Simulation summary

Within DFT-HSE06, YAuOS (space group Cmme) (in the unit cell of LaAuOS) is found to have a calculated smallest direct gap of 1.338 eV.

Within DFT-HSE06, Ca2AuO2Cl (space group R-3m) is found to have a calculated smallest direct gap of 4.054 eV.

Within TPSSh, Ba5Sb2OSe (space group P4/mmm) (on the lattice of Ba5Bi2OSe) is found to have a calculated smallest direct gap of 1.136 eV and a median energy of the optical transitions of 4.116 eV.

Within DD-RSH-CAM, C7H3ClN2O2 (space group P-1) (+0.8% uniaxial strain along [010]) is found to have a calculated smallest direct gap of 5.800 eV.

Within r2SCANh, ZnSiP2 (space group Pna2_1) (-0.75% [100] uniaxial strain) is found to have a calculated smallest direct gap of 2.203 eV and a median energy of the optical transitions of 5.436 eV. Measurements on unstrained ZnSiP2 (chalcopyrite, I-42d) find a smallest direct gap of 2.96 eV (298 K, at Gamma).

Within DFT-r2SCAN, GeSi2O6 (space group C222) (-1.6% biaxial strain in the (001) plane) is found to have a calculated smallest direct gap of 5.377 eV.

Within mBJ, Ba3W2O9 (space group R-3m) is found to have a calculated smallest direct gap of 3.767 eV.

Within DFT-HSE06, Sr2Ca2Sb2S (space group I4/mmm) (+6.75% [001]/[110] shear strain) is found to have a calculated smallest direct gap of 1.701 eV, a hole mass (harmonic mean over directions) of 0.335 m_e, an energy relative to the unstrained cell of 9.229 meV/atom and a shear stress of 1.326 GPa.

HfZrPtS3Se3 (space group Cm) was studied in r2SCAN+D3(BJ), where its calculated smallest direct gap equals 1.060 eV.

Mg2TiO4 (space group Imma) (pressure: 16 GPa) was studied in HSE12, where its calculated smallest direct gap equals 5.775 eV.

Within DFT-HSE06, Hf3TiO8 (space group Pmmm) is found to have a calculated smallest direct gap of 3.167 eV.

ScNbO4 (space group P-4m2) (on the lattice of YNbO4) was studied in DFT-PBEsol, where its calculated smallest direct gap equals 2.053 eV. Experimentally, unstrained ScNbO4 (monoclinic wolframite-type, P2/c) has a band gap of 4.8 eV (powder, UV-vis diffuse reflectance).

SrPbZn2O2S2 (space group P3m1) (-2.4% [11-20] uniaxial strain) was studied in DFT-HSE06, where its calculated smallest direct gap equals 3.327 eV and its median energy of the optical transitions equals 7.051 eV.

Be2BO3H (space group R-3c) (ε_biax = +1.5% in the (0001) plane) was studied in DFT-HSE06, where its calculated smallest direct gap equals 7.675 eV, its hole mass (harmonic mean over directions) equals 1.449 m_e, its energy relative to the unstrained cell equals 5.350 meV/atom and its mean in-plane stress, positive in tension equals 6.165 GPa.

Mg2CdZn2Se5 (space group I-4m2) (+1.2% [100] uniaxial strain) was studied in DFT-r2SCAN, where its calculated smallest direct gap equals 2.092 eV.

InAl3STe5 (space group Cm) (pressure: 3 GPa) was studied in DD-r2SCANH, where its calculated smallest direct gap equals 1.313 eV.

TiCl2 (space group Fmm2) (ε_biax = +1% in the (010) plane) was studied in DD-RSH-CAM, where its calculated smallest direct gap equals 1.451 eV.

ScGaBr6 (space group Fm-3m) was studied in DFT-HSE06, where its calculated smallest direct gap equals 1.551 eV.

C4H4N8 (space group P21/c) was studied in PBEsol+D3(BJ), where its calculated smallest direct gap equals 2.370 eV.

CH3N3O2S (space group P-1) was studied in RS-DDH, where its calculated smallest direct gap equals 7.783 eV.

Within B1WC, PbHgSe2 (space group I-42d) (on the lattice of CdHgSe2) is found to have a calculated smallest direct gap of 1.795 eV.

Within MVS, LiTlO (space group P6_3mc) is found to have a calculated smallest direct gap of 1.457 eV.

Within TPSSh, NaSrSb (space group P6_3/mmc) (-0.5% [1-100] uniaxial strain) is found to have a calculated smallest direct gap of 0.338 eV, an energy relative to the unstrained cell of 0.053 meV/atom and a uniaxial stress, positive in tension of -0.086 GPa.

Within revM06, Ca2CdAsBi (space group Cmc2_1) is found to have a calculated smallest direct gap of 2.174 eV.